orthorhombic CsPbBr3, uniaxial strain ε = -1% along [100] by r2SCAN meta-GGA -> average volume per atom 38.3 Å³/atom; vs observed: unstrained CsPbBr3 (Pnma): volume = 39.66 Å³/atom (293 K, diffraction)
Cd2SSe [#160], (0001) biaxial strain, ε = +1% by Stillinger-Weber (force field) -> average volume per atom 26.6 Å³/atom